EuHfF7 (space group P21) was studied in the Hubbard-I limit (on PBEsol, with multiplets scaled to measurement), where its energy to transfer an electron from the filled bands into the 4f shell equals 5.12 eV and its lanthanide valence in the Hubbard-I approximation equals 3.
Within the Hubbard-I limit (on PBEsol, with multiplets scaled to measurement), orthorhombic CsEuMgF₆ (space group Imma) is found to have an energy to transfer an electron from the filled bands into the 4f shell of 4.53 eV and a lanthanide valence in the Hubbard-I approximation of 3.
Within the Hubbard-I limit (on PBEsol, with multiplets scaled to measurement), Cs3Eu2F9 (space group P-3m1) is found to have an energy to transfer an electron from the filled bands into the 4f shell of 4.67 eV and a lanthanide valence in the Hubbard-I approximation of 3.